{"compound": "rhombohedral Al4C3", "system": "+1.2% biaxial strain in the (11-20) plane", "method": "SevenNet-l3i5 (machine-learned potential)", "lowest zone-center optical phonon frequency (negative if imaginary) [cm^-1]": 168.3}
{"compound": "delafossite CuTaN2", "space_group": "No. 166", "system": "-1% uniaxial strain along [1-100]", "method": "PBE", "m_h* (harmonic average over directions) [m0]": 0.332, "E_strained − E_unstrained [meV/atom]": 1.324, "uniaxial stress (tension positive) [GPa]": -3.198}
{"compound": "β-Ag2Te", "method": "MACE-MPA-0 (machine-learned potential)", "atomic volume [Å³/atom]": 24, "experiment": "volume = 22.61 Å³/atom (diffraction)"}
{"compound": "Ge5Si9", "space_group": "No. 160", "system": "-1.5% uniaxial strain along [0001]", "method": "LDA", "average electron effective mass [m0]": 0.27}
{"compound": "TaZrTi2N4", "space_group": "C2/m", "system": "on the lattice of HfZrTi2N4", "method": "r2SCAN+D3(BJ)", "calculated bandgap [eV]": 0.0}
{"compound": "YSc2InN4", "space_group": "I-4m2", "system": "-3% uniaxial strain along [001], other dimensions held", "method": "MACE-MPA-0 (machine-learned potential)", "E_strained − E_unstrained [meV/atom]": 12.17, "uniaxial stress (tension positive) [GPa]": -10.81}
{"compound": "In3Ge", "space_group": "No. 225", "method": "LDA", "calculated bandgap [eV]": 0.0}
{"compound": "ordered GaTe0.25Se0.75", "space_group": "No. 164", "system": "+2.25% shear strain between [11-20] and [0001]", "method": "r2SCAN+D3(BJ)", "mean nearest-neighbour distance [Å]": 2.469, "distance from gallium to the closest atom in its first coordination shell [Å]": 2.422, "longest Ga–neighbour distance in the first coordination sphere [Å]": 2.602}
{"compound": "RuPdGe2", "space_group": "No. 31", "system": "+1.5% biaxial strain in the (100) plane", "method": "r2SCAN", "E_strained − E_unstrained [meV/atom]": 6.463, "average in-plane stress (σ_xx + σ_yy)/2 (tensile > 0) [GPa]": 4.576}
{"compound": "Zn2SSe", "space_group": "P-4m2", "system": "+1.5% biaxial strain in the (001) plane", "method": "PBE", "lowest zone-center optical phonon frequency (negative if imaginary) [cm^-1]": 83.35}
{"compound": "rock-salt MgSe", "space_group": "No. 225", "method": "HSE06@PBE", "calculated bandgap [eV]": 2.7, "experiment": "MgSe (zinc blende, F-43m): band gap = 4.05 eV (300 K)"}
{"compound": "NbGe2Sb", "space_group": "No. 160", "system": "on the lattice of VGe2Sb", "method": "r2SCAN", "calculated bandgap [eV]": 0.0}
{"compound": "MnFe2Ga", "space_group": "No. 139", "method": "PBEsol", "atomic volume [Å³/atom]": 11}
{"compound": "ordered Fe2Ga0.5Al0.5B2", "space_group": "No. 65", "method": "MACE-MPA-0 (machine-learned potential)", "isotropic shear modulus μ (Hill approximation) [GPa]": 130.1, "aggregate Young's modulus Y (VRH) [GPa]": 320.4}
{"compound": "ScIn2AlO6", "space_group": "No. 8", "system": "-1% uniaxial strain along [100]", "method": "PBE", "a-axis length [Å]": 12.98, "b [Å]": 3.278, "lattice parameter c [Å]": 6.275, "crystallographic density D_x [g/cm³]": 5.065, "mean nearest-neighbour distance [Å]": 1.956, "distance from indium to the closest atom in its first coordination shell [Å]": 2.006}
{"compound": "ordered Mg0.5Hg0.5Br2", "space_group": "No. 115", "system": "on the lattice of MgHgCl4", "method": "PBE+D3", "calculated bandgap [eV]": 2.0}
{"compound": "Pb2HfSnO6", "space_group": "No. 83", "method": "SevenNet-0 (machine-learned potential)", "enthalpy of formation [eV atom⁻¹]": -2.0}
{"compound": "HfGeSiO6", "space_group": "No. 3", "method": "rSCAN", "calculated E_g (direct) [eV]": 5.195}
{"compound": "Sr2ZrRuO6", "space_group": "No. 123", "method": "RPBE", "remark": "doubtful", "magnetic moment per atom [μ_B/atom]": 0.2}
{"compound": "cubic perovskite MgSnO3", "method": "PBEsol", "atomic volume [Å³/atom]": 13}
{"compound": "ZrTa2W2Cr", "space_group": "No. 12", "method": "PBEsol", "crystallographic density D_x [g/cm³]": 14.31, "mean nearest-neighbour distance [Å]": 2.698, "a-axis length [Å]": 8.769, "b [Å]": 5.274, "lattice parameter c [Å]": 5.149, "angle between the a and c axes of the conventional cell [degrees]": 121.8}
{"compound": "SrMgHfZrO6", "space_group": "No. 25", "method": "SevenNet-0+D3(BJ) (machine-learned potential)", "remark": "without LO-TO splitting", "highest Γ-point phonon frequency [cm^-1]": 809}
{"compound": "Cd3Zn3Se2Te4", "space_group": "No. 156", "method": "Stillinger-Weber (force field)", "remark": "without LO-TO splitting", "highest Γ-point phonon frequency [cm^-1]": 297}
{"compound": "CeLaZn4", "space_group": "No. 44", "system": "+1.5% biaxial strain in the (001) plane", "method": "PBEsol", "a-axis length [Å]": 4.618, "b [Å]": 7.437, "lattice parameter c [Å]": 7.205, "crystallographic density D_x [g/cm³]": 7.256, "mean nearest-neighbour distance [Å]": 2.723, "distance from lanthanum to the closest atom in its first coordination shell [Å]": 3.107}
{"compound": "MnS2", "space_group": "No. 227", "system": "+1.5% uniaxial strain along [111]", "method": "SCAN", "magnetic moment per atom [μ_B/atom]": 1.0}
{"compound": "In2O3", "space_group": "P3121", "method": "r2SCAN+rVV10", "calculated bandgap [eV]": 0.8, "experiment": "In2O3 (cubic, Ia-3): band gap = 2.8 eV"}
{"compound": "SnGe2Si3N8", "space_group": "Pm", "system": "at 15 GPa", "method": "PBEsol", "remark": "without LO-TO splitting", "highest Γ-point phonon frequency [cm^-1]": 1041}
{"compound": "YCr5Fe7", "space_group": "No. 44", "system": "+2% biaxial strain in the (001) plane", "method": "rSCAN", "remark": "doubtful", "calculated bandgap [eV]": 0.0}
{"compound": "AuSn4", "space_group": "No. 68", "method": "PBEsol", "density of electronic states g(E) within roughly 0.2 eV on either side of the Fermi level [states/eV per atom]": 0.409}
{"compound": "SnSi3", "space_group": "P3m1", "method": "PBE", "lowest zone-center optical phonon frequency (negative if imaginary) [cm^-1]": 68.56}
{"compound": "Hf2N2S", "space_group": "P-3m1", "method": "PET-OMat-S+D3(BJ) (machine-learned potential)", "atomic volume [Å³/atom]": 14}
{"compound": "Ni2Cu2N", "space_group": "No. 123", "system": "+1.6% uniaxial strain along [110]", "method": "PBEsol", "atomic volume [Å³/atom]": 10}